Computed values

Within DFT (PBE), InScAl₂N₄ in Pm (in the InGaAl₂N₄ lattice) (remark: doubtful) is found to have a directionally averaged hole effective mass (harmonic mean) of 1.646 mₑ.
Within DFT (PBE), Na₃AsS₄ in P-42₁c (+2.4% isotropic strain within the (100) plane) is found to have a lattice parameter c of 7.382 Å, a crystallographic density D_x of 2.404 g/cc, a mean NN distance of 2.475 Å, a shortest As–neighbor distance in the first coordination shell of 2.205 Å, a largest As–ligand distance in the first coordination shell of 2.206 Å and an ε_zz (z normal to the (100) plane) of -1.262 %. Measurements on unstrained Na3AsS4 (P-421c) find a = 7.041, c = 7.142 Å (298 K, powder XRD).
CsK in Pm-3m (-1% isotropic strain within the (001) plane) was studied in WC, where its mean atomic volume equals 91.5 Å3/atom.
Within DFT (PBEsol), Na₂TiO₃ in C2/c (under uniaxial strain of +1% in the [001] direction, other dimensions fixed) is found to have an elastic strain energy of 0.610 meV atom⁻¹ and a uniaxial normal stress (compression negative) of 1.771 GPa.
Mo₄Mn₂Ru₇ in R-3m was studied in DFT (PBE), where its mean atomic volume equals 15.1 Å3/atom.
Within MACE-MPA-0 (machine-learned potential), Nb₂W₅ in C2/m (-1.5% isotropic strain within the (010) plane) is found to have an elastic strain energy of 11.78 meV atom⁻¹ and an average of the two in-plane principal stresses (tension taken as positive) of -7.810 GPa.
Within DFT (PBE), K2ClBr in P4/mmm (on the lattice of Tl2ClBr) is found to have a mean NN distance of 3.424 Å and an average distance from the K site to its 14 nearest neighbors of 3.671 Å.
Li₂CdSiSe₄ in I-4 was studied in MACE-MPA-0 (machine-learned potential), where its G_VRH equals 14.46 GPa, its Young's modulus (Voigt–Reuss–Hill average) equals 37.70 GPa, its elastic stiffness c11 equals 47.24 GPa, its elastic stiffness c12 equals 21.27 GPa, its elastic stiffness c13 equals 26.70 GPa and its elastic stiffness c33 equals 44.16 GPa.
Within DFT (PBEsol), KCdLuH₆ in P3m1 is found to have a conduction-band effective mass of 0.39 mₑ.
Pb₄GeSe₃Te₂ in Cm was studied in PW91 (remark: doubtful: it includes the strain energy of another functional's geometry), where its formation energy per atom equals -0.42 eV per atom.
Ba₃HfTi₂O₉ in Pmm2 (under uniaxial strain of -1.6% in the [010] direction) was studied in DFT (PBE) (remark: doubtful), where its directionally averaged hole effective mass (harmonic mean) equals 1.348 mₑ.
Sn₅SbAs₆ in Cm was studied in r2SCAN meta-GGA (remark: doubtful: it includes the strain energy of another functional's geometry), where its formation energy per atom equals 0.03 eV per atom.
Within DFT (PBE), BaTl2 in P63/mmc (remark: doubtful) is found to have a DOS near E_F (about ±0.2 eV) of 0.179 states/eV per atom.
NaCl-type LaS was studied in r2SCAN meta-GGA, where its mean atomic volume equals 25.5 Å3/atom. When LaS (Fm-3m) is measured, the volume is 25.08 Å³/atom (diffraction).
Within DFT (PBE), Hf₃Ti₂N₅ in C2/m (+1.5% isotropic strain within the (100) plane) is found to have a length of lattice vector a of 10.35 Å, a lattice parameter b of 3.197 Å, a lattice parameter c of 7.812 Å, a crystallographic density D_x of 10.39 g/cc, a mean NN distance of 2.192 Å and a shortest Hf–neighbor distance in the first coordination shell of 2.226 Å.
Cd₃PAs in Cmme was studied in AM05, where its DOS near E_F (about ±0.2 eV) equals 0.217 states/eV per atom.
Within DFT-LDA, Sr₂PbNbO₆ in P4/mmm is found to have a DOS near E_F (about ±0.2 eV) of 0.087 states/eV per atom.
Within DFT (PBE), GdYO₂ in R3m (-1% isotropic strain within the (0001) plane) is found to have an ε_zz (z normal to the (0001) plane) of 0.755 %.
Hf₂Zr₂C₃N in R3m was studied in LDA (VWN), where its DOS near E_F (about ±0.2 eV) equals 0.163 states/eV per atom.
MgAg₂ in C2/c was studied in DFT (PBE), where its DOS near E_F (about ±0.2 eV) equals 0.271 states/eV per atom and its energy relative to the C2/m phase equals -49.98 meV atom⁻¹.
CdSnGe₂O₄ in I4mm was studied in DFT-LDA, where its formation energy per atom equals -1.21 eV per atom.
HgCd3S3Te in Cm was studied in r2SCAN meta-GGA, where its calculated E_g^dir equals 0.489 eV.
Within PBE+D3(BJ), HfSn₃S₈ in P2/m (+1% isotropic strain within the (001) plane) is found to have a largest Sn–ligand distance in the first coordination shell of 2.630 Å and an ε_zz (z normal to the (001) plane) of -0.760 %.
Within PBE+D3(BJ), Sb2Se2Te in R3m (+2% biaxial strain in the (0001) plane, other dimensions held) is found to have a calculated E_g^dir of 0.350 eV.